First-principles data

* rhombohedral GeTe, -1.6% (11-20) biaxial strain: PBEsol volume 26 Å³ per atom [experiment: unstrained GeTe (Fm-3m): volume 27.27 Å³/atom (diffraction)]
* HfSi3C4 (P3m1): r²SCAN+rVV10 hole mass (harmonic mean over directions) 2.226 m_e
* SnGeSi (P3m1), -1% uniaxial strain along [11-20]: PBEsol volume 25 Å³ per atom
* SnPtS4 (P3m1): PBE+D3(BJ) lowest optical phonon at the zone centre (negative if imaginary) 29.71 cm⁻¹, mean electronic relative permittivity 10.84, long-wavelength refractive index (mean over directions) 3.292
* MgVO2S (P4/mmm): PBE volume 14 Å³ per atom
* ordered Hf0.5Ti0.5O2 (I-4m2), +0.8% (001) biaxial strain: LDA (remark: without LO-TO splitting) top optical phonon 684 cm⁻¹
* S2MoO9 (Cmmm): PET-OMat-S (machine-learned potential) shear modulus (Hill average) 123.0 GPa, Young's modulus (Hill average) 290.6 GPa
* TiMo3Fe8 (P3m1), -1.5% uniaxial strain along [0001]: PBE theoretical band gap 0.0 eV
* Sr2TiPbO6 (P4/mmm): r2SCAN theoretical smallest direct gap 2.061 eV
* ordered Ge0.5Sn0.5SSe, 2D slab: PBE+D3(BJ) (remark: doubtful: the gap is so narrow that the bands may be inverted) mean electron mass 0.33 electron masses
* fcc Fe (Fm-3m): r2SCAN (remark: not the ground state; doubtful) volume 12 Å³ per atom [experiment: volume 11.89 Å³/atom (diffraction)]
* B6As (R-3m): HSE06@PBE theoretical smallest direct gap 3.429 eV [experiment: B6As (R-3m): smallest direct gap 3.46 eV (film, room-temperature spectroscopic ellipsometry)]
* VNbC2 (R-3m): PET-MAD-S 1.6 (machine-learned potential) energy of formation -0.6 eV per atom
* VTaSi4 (C2/m): SCAN (remark: doubtful: the average over energy may be far from the value at the Fermi level itself, and can even change the other way) density of states within about 0.2 eV of the Fermi level 0.320 states/eV per atom
* LaOs3Si2 (P6/mmm): PET-OMat-S (machine-learned potential) lowest optical phonon at the zone centre (negative if imaginary) -55.11 cm⁻¹
* ordered Ga0.75Al0.25P (Pmm2), under +3.38% shear between [100] and [010]: PBE0@PBE theoretical band gap 2.7 eV
* pyrolusite (MnO2), under biaxial strain of -1.5% in the (100) plane, other dimensions fixed: PBEsol mean distance to the nearest neighbour 1.858 Å, shortest distance from Mn to its first shell of neighbours 1.858 Å, longest distance from Mn to its first shell of neighbours 1.863 Å
* BiAl3O6 (R3): LDA lowest optical phonon at the zone centre (negative if imaginary) 134.2 cm⁻¹
* V2NbN3 (P-6), +2.25% (0001) biaxial strain: r2SCAN theoretical band gap 0.0 eV
* LiSbS2 (P4/mmm): PBEsol density 4.117 g/cm³, mean distance to the nearest neighbour 2.623 Å, lattice constant a 3.850 Å, lattice constant c 5.247 Å, shortest distance from Li to another atom 2.623 Å
* TiV2NbO8 (Cmmm), [100] axis strained uniaxially by -0.5%: PBEsol density of states within about 0.4 eV of the Fermi level 0.451 states/eV per atom, spin polarisation near the Fermi level 91.07 %, largest spin moment on one atom 1.318 μB
* VTiO4 (Cmmm): r2SCAN density of states within about 0.2 eV of the Fermi level 0.445 states/eV per atom, spin polarisation near the Fermi level 100 %, largest spin moment on one atom 0.832 μB
* B2PN, 2D slab: LAK (remark: doubtful: the differences between the cells may be largely numerical noise or rounding) mean electron mass 0.60 electron masses
* Li16Sb2N8O (R-3), at p = 9 GPa: PBE hole mass (harmonic mean over directions) 0.836 m_e